Benchmark for CrP3O9 (P21/c)

### Volume
| source | value | notes |
|---|---|---|
| r²SCAN+U | 14.74 Å³/atom | calculated |
| measured | 14.56 Å³/atom | diffraction |